Computed values

Task: estimate the PBEsol result for LiNbS₃ (space group R-3, #148) (+1.5% uniaxial strain along [1-100]).
Answer: mean transverse strain -0.398 %

Q: What does r2SCAN give for orthorhombic YCrO₃ (-1% biaxial strain in the (100) plane) (remark: not the ground state)?
A: The hole mass (harmonic mean over directions) is 2.635 m_e, the largest spin moment on one atom is 2.819 μB, the energy relative to the unstrained cell is 2.478 meV/atom and the mean in-plane stress, positive in tension is -3.400 GPa.
Experiment gives unstrained YCrO3 (Pnma) an ordered moment of 2.96 μB (for Cr, 4.2 K).

Q: What does r²SCAN+D4 give for AuGa3 (space group P63/mmc)?
A: The calculated band gap is 0.00 eV.

Task: estimate the r2SCAN result for a sheet of GeSe (-3% biaxial strain in its plane).
Answer: ionization potential 4.12 eV

Q: What does r2SCAN give for h-BN (-2.25% biaxial strain in the (0001) plane, other dimensions held)?
A: The mean electron mass is 0.55 electron masses.

Q: What does PBE give for CsCl-type TlCl?
A: The volume is 29.4 Å³ per atom.
Measurements on it find a volume of 29.68 Å³/atom (diffraction).

Task: estimate the r2SCAN result for Sn₇Ge (space group Cm, #8).
Answer: volume 33.7 Å³ per atom

Q: What does LDA give for VMoO₅ (space group P4/n, #85) (+2.4% biaxial strain in the (001) plane, other dimensions held)?
A: The density of states within about 0.4 eV of the Fermi level is 0.359 states/eV per atom and the largest spin moment on one atom is 0.000 μB.
In the lab, unstrained VMoO5 (P4/n) shows an ordered moment of 0.41 μB (for V, 2 K, neutron powder diffraction).

Task: estimate the SCAN result for PbCdSSe (space group P3m1) (+1% uniaxial strain along [11-20], other dimensions held) (remark: doubtful).
Answer: mean electron mass 0.28 electron masses

Task: estimate the r²SCAN+rVV10 result for In₂Ge₂O₅ (space group P-3m1, #164).
Answer: hole mass (harmonic mean over directions) 1.180 m_e

Task: estimate the rigid-ion Morse (force field) result for Ba₃SnTi₂O₉ (space group P4/mmm, #123) (-0.8% uniaxial strain along [001]).
Answer: volume 13.2 Å³ per atom

Q: What does SCAN give for Ti₂PtZn (space group P4/mmm, #123)?
A: The density of states within about 0.2 eV of the Fermi level is 0.898 states/eV per atom and the mean Fermi velocity is 3.145 10⁵ m/s.

Q: What does HSE06 give for ScBi₂AlO₆ (space group Imm2, #44)?
A: The calculated band gap is 2.66 eV.

Task: estimate the r2SCAN result for L12 TiZn₃.
Answer: volume 14.6 Å³ per atom
When TiZn3 (Pm-3m) is measured, the volume is 15.20 Å³/atom (diffraction).

Task: estimate the PBEsol result for K2HF (space group P4/mmm) (+3% biaxial strain in the (110) plane, other dimensions held).
Answer: mean electron mass 0.73 electron masses

Q: What does PET-OMat-S+D3(BJ) (machine-learned potential) give for LaLuO₃ (space group P2₁/m, #11) (+2.4% biaxial strain in the (100) plane)?
A: The volume is 14.5 Å³ per atom.

Task: estimate the PBEsol result for InGaO₃ II (+3% uniaxial strain along [0001]).
Answer: hole mass (harmonic mean over directions) 1.701 m_e, energy relative to the unstrained cell 5.988 meV/atom and uniaxial stress, positive in tension 5.899 GPa

Q: What does PBEsol give for CrW3C2N2 (space group Fmm2) (+2.4% biaxial strain in the (001) plane)?
A: The lattice constant a is 5.675 Å, the lattice constant b is 5.802 Å, the lattice constant c is 9.727 Å, the density is 13.59 g/cm³, the mean distance to the nearest neighbour is 2.157 Å and the shortest distance from N to its first shell of neighbours is 2.157 Å.

Task: estimate the SevenNet-l3i5 (machine-learned potential) result for Cu₂AuCl₃ (space group P-3m1, #164) (remark: without LO-TO splitting).
Answer: top optical phonon 221 cm⁻¹

Task: estimate the PBEsol result for Mn₂PtNi₅ (space group Pmmm, #47) (-1% uniaxial strain along [100]).
Answer: lattice constant a 3.541 Å, lattice constant b 3.602 Å, lattice constant c 7.156 Å, density 10.89 g/cm³, mean distance to the nearest neighbour 2.481 Å and shortest distance from Pt to its first shell of neighbours 2.525 Å

Q: What does PBEsol give for TaNbP₂ (space group Imm2, #44) (-0.5% uniaxial strain along [010])?
A: The energy relative to the unstrained cell is 0.350 meV/atom and the uniaxial stress, positive in tension is -1.383 GPa.

Q: What does PBE+U give for CuZnCr4O8 (space group F-43m)?
A: The energy of formation is -2.09 eV per atom.

Task: estimate the PBE+D3(BJ) result for InGa₃N₂As₂ (space group Amm2, #38).
Answer: volume 18.0 Å³ per atom

Task: estimate the PET-OMAD-S (machine-learned potential) result for Ag₂GaAlS₄ (space group I-4, #82) (+2.4% biaxial strain in the (001) plane).
Answer: energy relative to the unstrained cell 4.242 meV/atom and mean in-plane stress, positive in tension 1.342 GPa